Calculated properties

WMoN2 (P63/mmc), (0001) plane strained biaxially by -0.8% by rSCAN → density of electronic states g(E) within roughly 0.2 eV on either side of the Fermi level 0.328 states/eV per atom
t-zirconium(IV) oxide by HSE → theoretical electronic band gap 5.7 eV; vs experiment: band gap 5.8 eV (tetragonal)
CdZnSe2 (P-4m2) by Stillinger-Weber (force field) → C44 30.73 GPa, Voigt-Reuss-Hill Poisson ratio ν_VRH 0.287, longitudinal wave speed cL in a polycrystal 4.216 km s⁻¹, speed of sound (shear waves, polycrystal) 2.304 km s⁻¹, Debye temperature ΘD from the average sound velocity 261.2 K
GeHfO3 (Amm2) by HSEsol → theoretical Eg^dir 4.195 eV
Ti2Mo2SeTe7 (P3m1), (0001) plane strained biaxially by -0.8% by LDA → volume per atom 24 Å³/atom
SnZnO2 (P4mm) by r²SCAN+rVV10 → theoretical electronic band gap 1.7 eV
Ta2NbV3N6 (P-6), (0001) plane strained biaxially by +3% by r²SCAN (remark: doubtful: the average over energy may be far from the value at the Fermi level itself, and can even change the other way) → density of electronic states g(E) within roughly 0.4 eV on either side of the Fermi level 0.217 states/eV per atom
InAl2As3 (I-4m2) by LDA → bulk modulus 70 GPa
niobium(V) chloride (Immm) by PET-OMat-S (machine-learned potential) (remark: doubtful: it includes the strain energy of another functional's geometry) → E − E(I4/m) 337.8 meV atom⁻¹
IrNiGe (P63/mmc) by GGA-PBE (remark: doubtful: it includes the strain energy of another functional's geometry) → E_form -0.1 eV/atom
ScYAlN3 (P3m1) by PET-MAD-S 1.6 (machine-learned potential) → C44 128.8 GPa, Voigt-Reuss-Hill Poisson ratio ν_VRH 0.236, longitudinal wave speed cL in a polycrystal 8.415 km s⁻¹, speed of sound (shear waves, polycrystal) 4.947 km s⁻¹, Debye temperature ΘD from the average sound velocity 726.1 K
GaAl3N4 (P-43m), (001) biaxial strain, ε∥ = +1.6%, ε⊥ = 0 by GGA-PBEsol → theoretical Eg^dir 3.139 eV; vs experiment: Al0.75Ga0.25N (alloy, wurtzite, P63mc): band gap 5.25 eV (film, 300 K, deep-UV photoluminescence)
antifluorite disodium telluride by PET-MAD-S 1.6 (machine-learned potential) → volume per atom 32 Å³/atom; vs experiment: volume 32.42 Å³/atom (diffraction)
Pd4AuCuSn2 (Amm2) by PET-OMat-S (machine-learned potential) → Hill shear modulus 22.82 GPa, Hill Young's modulus EH 64.75 GPa, Voigt-Reuss-Hill Poisson ratio ν_VRH 0.419, longitudinal wave speed cL in a polycrystal 3.759 km s⁻¹, speed of sound (shear waves, polycrystal) 1.406 km s⁻¹, Debye temperature ΘD from the average sound velocity 186.2 K
NbSn2S6 (P-3m1) by LDA → density of electronic states g(E) within roughly 0.2 eV on either side of the Fermi level 0.261 states/eV per atom
TaSiC2 (P63mc), (0001) plane strained biaxially by +3.6% by GGA-PBEsol → volume per atom 13 Å³/atom